Computed values

* Ba2Mn2Sb2O (P63/mmc): r2SCAN (remark: not the ground state) cell volume per atom 28 Å3/atom [measured: volume 27.50 Å³/atom (diffraction)]
* Ag7Cd (Cmmm), +1% biaxial strain in the (010) plane: LDA average DOS within approximately ±0.2 eV of the Fermi level 0.249 states/eV per atom, avg. in-plane stress (+ = tension) 0.940 GPa
* AuIn (No. 123), +2% [001] uniaxial strain: revPBE+D3(BJ) (remark: without LO-TO splitting) top zone-centre optical mode 108 cm^-1
* CuZn3O4 (No. 12), -1.5% equibiaxial strain in (001): LDA lattice constant a 9.701 Å, lattice parameter b 2.851 Å, unit-cell parameter c 5.405 Å, crystal density 7.221 g cm⁻³, average nearest-neighbor distance 2.001 Å, minimum distance from Cu to its nearest neighbors 1.964 Å
* alpha-CsPbBr3: LDA (VWN) harmonic average of the effective mass of holes over crystal directions 0.152 m₀ [measured: CsPbBr3 (Pnma): hole mass 0.26 m_e (angle-resolved photoelectron spectroscopy)]
* NbReS4, two-dimensional structure, ε_biax = +4.8% in plane: PBE (remark: without LO-TO splitting) top zone-centre optical mode 409 cm^-1
* SrGe2O5 (No. 2): PBEsol formation energy -2.2 eV per atom
* PtSbTe3 (No. 166): rev-vdW-DF2 formation energy -0.2 eV per atom
* Te2MoO9 (No. 65): PBEsol cell volume per atom 14 Å3/atom
* AlNbO4 (P-4m2): LAK formation energy -2.8 eV per atom
* ordered W0.75Mo0.25O3 (No. 107), at 3 GPa: PET-MAD-S 1.6 (machine-learned potential) cell volume per atom 14 Å3/atom
* ordered In0.5Al0.5P (No. 156), +3% [1-100] uniaxial strain: GFN1-xTB (tight binding) strain energy per atom 5.183 meV per atom, stress along the uniaxial loading direction (positive for tension) 2.342 GPa
* HfMoS4, two-dimensional structure: PBE work function Φ 6.2 eV
* TiSi5N8 (R-3m): r2SCAN (remark: doubtful: it includes the strain energy of another functional's geometry) formation energy -1.1 eV per atom
* 4H-ZnS (No. 186), P63mc configuration 2 prior to optimization: PBE (remark: doubtful: the k-mesh, or the interpolation on it, may be too coarse) formation energy -0.8 eV per atom [measured: ZnS (zincblende, F-43m): formation enthalpy -206 kJ/mol (298.15 K)]
* InGaAlAs3 (No. 156): PBEsol incompressibility 65 GPa
* GeSi8C3 (Cm): rev-vdW-DF2 average DOS within approximately ±0.4 eV of the Fermi level 0.103 states/eV per atom
* Al5P4As (Imm2), -3% uniaxial strain along [100], other dimensions held: HSE06@PBE computed E_g 1.8 eV
* ordered Ta0.5Nb0.5MoAl6 (No. 47): PET-OMat-S (machine-learned potential) cell volume per atom 16 Å3/atom
* MoVN2 (No. 187): AM05 computed E_g 0.0 eV
* HfCrO5 (No. 6), at the lattice parameters of HfMoO5: PBE (remark: doubtful) average DOS within approximately ±0.2 eV of the Fermi level 0.255 states/eV per atom
* InGa3Al2N6 (No. 115), -0.75% equibiaxial strain in (110): PBE lattice constant a 3.237 Å, unit-cell parameter c 13.66 Å, crystal density 5.358 g cm⁻³, average nearest-neighbor distance 1.956 Å, minimum distance from In to its nearest neighbors 2.139 Å, longest center-to-vertex distance in the In coordination polyhedron 2.139 Å
* B2 RhAl (No. 221): revPBE formation energy -1.1 eV per atom [measured: formation enthalpy -212.7 kJ/mol, or -1.102 eV/atom (powder, direct synthesis calorimetry)]
* InAlPSb (Pmm2), +3% shear strain between [010] and [100]: GW (G0W0 from PBE) computed E_g 0.6 eV